* MoReS4 in P-6m2: r²SCAN+rVV10 DOS near EF (about ±0.2 eV) 0.395 states/eV per atom, spin polarization near the Fermi level 61.73 %, largest local magnetic moment (spin contribution) 0.783 μ_B
* NbC in P-6m2: TPSS DOS near EF (about ±0.2 eV) 0.843 states/eV per atom, average Fermi velocity 3.594 10⁵ m/s
* W2MoReSe8 in P3m1: r²SCAN+rVV10 DOS near EF (about ±0.4 eV) 0.186 states/eV per atom, spin polarization near the Fermi level 53.40 %, largest local magnetic moment (spin contribution) 0.851 μ_B
* LaIn2Sn in P4/mmm: MACE-MPA-0 (machine-learned potential) incompressibility 49 GPa
* 4H-SiC in P63mc, -1% biaxial strain in the (10-10) plane: PBEsol effective mass of electrons 0.34 mₑ [experimental value: unstrained SiC (4H, P63mc): electron mass = 0.36 m_e (300 K)]
* Sn2Pt2S7Se in P3m1, -2.25% biaxial strain in the (0001) plane: HSE06@PBE (remark: doubtful: the step to a band edge, which was taken from another method's bands, may not hold here) calculated E_gap 1.21 eV
* ZrTaNb4N6 in C2/m, at 2.5 GPa: r²SCAN+rVV10 calculated E_gap 0.00 eV
* Al3PAs2 in Imm2, -1% uniaxial strain along [010]: PBEsol longest P bond length in the first coordination shell 2.389 Å, average lateral strain 0.260 %
* Al2SeS, sheet, on the lattice of Ga2SeS: PBE0@PBE (remark: doubtful) electron affinity 3.44 eV
* Ge13C3 in Cm: GFN1-xTB (tight binding) (remark: doubtful: it relaxed to a cell whose proportions differ from the given one's by over 8%) incompressibility 81 GPa
* In5Ga3O12 in P1: LDA calculated lowest direct bandgap 1.050 eV
* MgCd in P3m1, +4.5% biaxial strain in the (0001) plane: CHGNet 0.3.0 (machine-learned potential) energy difference ΔE with respect to the unstrained lattice 10.42 meV per atom, mean biaxial stress (tension positive) 1.568 GPa
* Hf2CoNi3Si4 in C222: PBEsol E_form -0.83 eV atom⁻¹
* GeSiO4 in F-43m: BLYP (remark: doubtful) hole effective mass mh* harmonically averaged over directions 1.768 mₑ
* ZrWSiN in R3m, on the lattice of ZrTaSiN: LDA average nearest-neighbour interatomic distance 2.273 Å, mean W-site bond distance (CN = 3) 2.122 Å
* pyrite CuS2, -3% uniaxial strain along [111]: PBEsol calculated E_gap 0.00 eV [experimental value: unstrained CuS2 (Pa-3): band gap = 0 eV (a metal, no gap)]
* HfZr2Ta3N6 in Pmm2: PBEsol DOS near EF (about ±0.4 eV) 0.368 states/eV per atom
* AlB2-type ScB2 in P6/mmm, at 3 GPa: LDA calculated E_gap 0.00 eV [experimental value: ScB2 (P6/mmm) at ambient pressure: band gap = 0 eV (a metal, no gap)]
* CdZnSeTe in R3m, +0.5% uniaxial strain along [1-100]: PBEsol a 4.314 Å, c-axis lattice parameter 21.00 Å, crystallographic density Dx 5.677 g cm⁻³, average nearest-neighbour interatomic distance 2.538 Å, shortest Cd–neighbor distance in the first coordination shell 2.642 Å, longest Cd bond length in the first coordination shell 2.803 Å
* antifluorite Na2Se in Fm-3m, +1% biaxial strain in the (110) plane: GW (G0W0@PBE) calculated lowest direct bandgap 3.462 eV
* AuNiPdSn in P3m1, -3% biaxial strain in the (11-20) plane: PET-OMat-S (machine-learned potential) atomic volume 18.3 Å^3/atom
* NaBiSeTe in R3m: PBE calculated lowest direct bandgap 1.411 eV
* Ga2TeSe in P3m1: r²SCAN+rVV10 (remark: doubtful: it includes the strain energy of another functional's geometry) E_form -0.51 eV atom⁻¹
* RhPtCu2 in P4/mmm: PBE net magnetization 0.12 μB/atom